Simulation summary

## ZnBa2TeO6 (space group R-3m)
r2SCAN results
formation energy: -2.21 eV/atom

## C15 Pd2Sr
r2SCAN results
phonon-limited resistivity at 300 K along the best direction in r2SCAN: 18.85 μΩ cm
ratio of the highest to the lowest resistivity by direction in r2SCAN: 1
phonon-limited resistivity at 77 K by Ziman's formula in r2SCAN: 3.74 μΩ cm
rise of the phonon-limited resistivity with temperature at 300 K in r2SCAN: 0.35 % per K
Drude lifetime of the electrons at 300 K in r2SCAN: 31.3 fs
plasma energy in r2SCAN: 2.88 eV

## Sn3ZnPt3Mg2 (space group I-4m2)
r²SCAN+rVV10 results
width of the hyperbolic range of photon energy: 0.00 eV
chroma C*: 42
lightness L*: 90
redness a*: -6
yellowness b*: 41
least plasma energy over polarisations: 6.44 eV

## C3HSe (space group Cmcm)
HSE06 results
calculated least direct gap: 2.37 eV

## SbNS2Cl6 (space group Immm)
r²SCAN+rVV10 results
volume: 25.2 Å³/atom
observed: volume 26.22 Å³/atom (diffraction)

## PSBr (space group P21/c)
r²SCAN+D4 results
net magnetic moment: 0.00 μB/atom

## SnZnCs2Se4 (space group I-42m)
r2SCAN results
change of the mean refractive index with pressure: 43.02 10⁻³ per GPa
largest stress-optic coefficient: 45.14 per TPa
largest acousto-optic figure of merit for longitudinal sound: 76.3 10⁻¹⁵ s³/kg

## Ti2CoAl3 (space group P4/mmm)
r2SCAN results
net magnetic moment: 0.00 μB/atom

## AlZnTi (space group Imma)
r2SCAN results
remark: the magnetic order is undecided
net magnetic moment: 0.00 μB/atom

## SrGeS2 (space group P21/m), compare: mixture
PBEsol against the same mixture results
energy in PBEsol above the mixture of its competing phases: 43 meV per atom

## Rh2NaH2 (space group I4/mmm)
r2SCAN results
density: 7.25 g/cm³
cohesive energy: 3.31 eV/atom
states at Fermi level: 0.394 per eV per atom

## KBiC2O6 (space group R-3)
r2SCAN results
electronic permittivity by r2SCAN: 3.06

## AgIBr (space group Cm), wavelength: 700, thickness: 10
r²SCAN, from the optical spectrum results
plasma energy of the free electrons: 3.73 eV

## CsKO (space group C2/m)
vdW-DF3-opt2 results
volume: 28.8 Å³/atom

## Cd3Se2Br2 (space group P-4m2)
DD-r²SCANH with spin-orbit coupling results
calculated band gap: 2.83 eV

## BiKS2 (space group C2/c)
r²SCAN+rVV10 results
volume: 28.9 Å³/atom
observed: BiKS2 (R-3m): volume 27.18 Å³/atom (293 K, diffraction)